Computed values

* YScSi2O7 (space group C2): LDA calculated Eg (direct) 4.787 eV
* OsGe (space group P2_13), using the OsSi cell parameters: GW (G₀W₀@PBEsol) calculated Eg (direct) 0.635 eV
* molysite (FeCl3) (space group R-3): LDA (remark: not the ground state) calculated Eg 0.18 eV
* Co2Ni2CuPd (space group P3m1), -1% uniaxial strain along [0001]: MACE-MPA-0 (machine-learned potential) average volume per atom 12.0 Å3/atom
* PtPdSi4 (space group R-3m): RPBE (remark: doubtful: it includes the strain energy of another functional's geometry) formation energy from the elements -0.11 eV per atom
* Al4Ga3As7 (space group R3m), [1-100]–[0001] shear strain: +0.75%: r2SCAN hole conductivity effective mass (directional harmonic mean) 0.200 m₀
* CdInAlO4 (space group R3m), P = 15 GPa: PBEsol calculated Eg (direct) 1.200 eV
* NiAs-type MgTe: PBE+D3(BJ) average volume per atom 25.4 Å3/atom [measured: MgTe (P63mc): volume 33.00 Å³/atom (diffraction)]
* NbMoN2 (space group P-3m1): r2SCAN+rVV10 electronic DOS in a window of about ±0.2 eV centered on the Fermi energy 0.389 states/eV per atom, average electron speed at the Fermi level 6.055 10⁵ m/s
* Th2N2BrCl (space group P2_1/m), -1.5% (001) biaxial strain: MACE-MPA-0 (machine-learned potential) average volume per atom 20.3 Å3/atom
* Mo3Al (space group Fm-3m): EAM (force field) lowest optical phonon frequency at Γ (imaginary shown as negative) 182.0 cm-1
* HfSi4C5 (space group P3m1): GFN1-xTB (tight binding) average volume per atom 12.3 Å3/atom
* WSeTe (space group P6_3mc): rVV10 average volume per atom 23.8 Å3/atom
* Ba2FeNbO6 (space group P4/mmm), +3% (001) biaxial strain: LDA+U (remark: not the ground state) average volume per atom 13.6 Å3/atom
* SiO2 (space group P6222), -3% uniaxial strain along [1-100]: non-SCC DFTB (tight binding) average volume per atom 12.9 Å3/atom [measured: unstrained SiO2 (P6222): volume 13.23 Å³/atom (diffraction)]
* CoSb6Se2 (space group P-62m): PET-OMat-S (machine-learned potential) (remark: without LO-TO splitting) highest optical phonon frequency at Γ 157 cm-1
* Sb2Te3 (space group R-3m): LDA lowest optical phonon frequency at Γ (imaginary shown as negative) 52.57 cm-1
* W2MoO9 (space group Cmmm), -1.6% uniaxial strain along [001]: PBE (remark: doubtful) hole conductivity effective mass (directional harmonic mean) 1.882 m₀
* La2GeBr2 (space group R-3m): rev-vdW-DF2 electron band mass 0.36 m₀
* CeAgSn (space group P6_3mc): SevenNet-l3i5 (machine-learned potential) average volume per atom 25.6 Å3/atom
* V4C3Si (space group P6_3/mmc), using the Nb4C3Si cell parameters: PBEsol (remark: without LO-TO splitting) highest optical phonon frequency at Γ 572 cm-1
* normal spinel Mg2TiO4 (space group Fd-3m), P = 7.5 GPa: rigid-ion Morse (force field) average volume per atom 10.4 Å3/atom
* NaYAsBr (space group P4/mmm), -3% biaxial (001) strain at constant perpendicular cell length: LDA (remark: doubtful) electronic DOS in a window of about ±0.2 eV centered on the Fermi energy 0.040 states/eV per atom
* BaSrTi2O6 (space group Pmm2): r2SCAN average volume per atom 12.5 Å3/atom